According to PET-MAD-S 1.6 (machine-learned potential), a (110) slab of Fr2TlAlF6 [Fm-3m, #225] (thickness t = 6.4 Å) has a γ_surf of 0.27 J m-2.
At the DFT (PBEsol) level, a (001) slab of Mg2YPd [Cmcm, #63] (thickness t = 8.2 Å) shows an average DOS within approximately ±0.2 eV of the Fermi level of 0.641 states/eV per atom.
According to PET-MAD-S 1.6+D3(BJ) (machine-learned potential), the (110) surface of KTlSe3 [Cmc21] (6.0 Å film) has a γ_surf of 0.30 J m-2.
At the TASK level, the (001) surface of AcBr2I [Cmcm] (9.5 Å film) shows an ionization energy of 7.08 eV.
According to r2SCAN meta-GGA, a (110) slab of W2Mo3 [I4/mmm, #139] (thickness t = 8.9 Å) has a mean nearest-neighbour distance of 2.664 angstrom, a slab thickness between the outermost nuclei of 6.585 angstrom and a smallest interatomic separation of 2.650 angstrom.
At the r2SCAN meta-GGA level, a neutral vacant Se site (Va(Se)) (4-fold site) in Ag4Sn3Se8 [R-3m, #166] (30 atoms per supercell) shows an average outward displacement of the defect's nearest neighbors of 0.032 angstrom and a maximum host-atom displacement of 0.239 angstrom.
At the DFT (PBEsol) level, substitutional S on the O site (S(O)) (next to 1 P) in Y2VPO8 [I-4m2, #119] (sublattice concentration 1/24) shows a substitution energy of 4.19 eV.
At the DFT (PBEsol) level, the (110) surface of LaPdGa4 [Cmcm] (4.2 Å film) shows a mean nearest-neighbour distance of 2.578 angstrom, a slab thickness between the outermost nuclei of 2.620 angstrom and a smallest interatomic separation of 2.484 angstrom.
According to DFT (PBEsol), VMn2As [Fm-3m, #225] has a bulk modulus B of 264 GPa.
At the r2SCAN+SOC level, a neutral Ru-on-Bi antisite (Ru(Bi)) in Sc6RuBi2 [P-62m, #189] (27-atom supercell, elemental reference states) (remark: doubtful: it includes the strain energy of another functional's geometry) shows a defect formation energy of 1.22 eV.
At the PBEsol+DMFT level, SrRuAlO6 [P312, #149] shows a largest persistent d-electron local moment in the paramagnet of 0.645 Bohr magnetons and a maximum instantaneous local moment of a d shell of 1.767 Bohr magnetons.
At the HSE06 hybrid DFT level, a neutral Cd interstitial in Cd4Al6O12Te [I-43m] (46-atom cell) shows a computed largest gap near EF of 2.338 eV and a computed occupied-unoccupied gap of 1.848 eV.
According to SCAN, a neutral Se vacancy (next to 2 Ag and 1 Se) in CsAgSe4 [P212121] (24-atom cell, from the pure elements) (remark: doubtful: it includes the strain energy of another functional's geometry) has a defect formation energy of 0.68 eV.
According to DFT (PBEsol), As substituting for P in Ni5InP [P4/mmm] (1 in 4) has a substitution energy of 1.22 eV.
At the DFT-LDA level, a (010) slab of CdSiN2 [Pna21, #33] (thickness t = 10.0 Å) shows an ionization energy of 6.01 eV.
According to rev-vdW-DF2, Ta2CrS6 [P-31m] has an E_f of -1.05 eV per atom.
According to r2SCAN meta-GGA, Am2AsP [P4/mmm] has a bulk modulus B of 65 GPa.
At the PET-OMat-S (machine-learned potential) level, a (11-20) slab of ScAl2 [P6/mmm, #191] (thickness t = 6.7 Å) shows a γ_surf of 1.21 J m-2.
According to HSE06 hybrid DFT, the (010) surface of InTiF5 [Imm2] (4.5 Å film) has a computed Eg^dir of 4.248 eV.
According to DFT-LDA, a (100) slab of TiAl5 [Cmmm, #65] (thickness t = 7.9 Å) (remark: doubtful: it includes the strain energy of another functional's geometry) has a γ_surf of 1.49 J m-2.
At the HSE06+D3(BJ) level, 1T-palladium disulfide shows an average DOS within approximately ±0.4 eV of the Fermi level of 0.189 states/eV per atom.
At the DFT (PBEsol) level, CoFe [Pm-3m, #221] shows a volume per atom of 10.9 A^3/atom. Experiment gives CoFe (Pm-3m) a volume of 11.66 Å³/atom (diffraction).
According to HSE06 hybrid DFT, a neutral Zn-on-Cd antisite (Zn(Cd)) (next to 4 Se) in Cd3Zn2SSe4 [Cm, #8] (30-atom supercell, elemental reference states) (remark: doubtful: it includes the strain energy of another functional's geometry) has a defect formation energy of -0.32 eV.
At the HSE06 hybrid DFT level, a neutral Ta-on-W antisite (Ta(W)) (site 1 of 2) in Ta3W2N5 [Amm2, #38] (50-atom supercell, elemental reference states) (remark: doubtful: it includes the strain energy of another functional's geometry) shows a defect formation energy of -2.62 eV.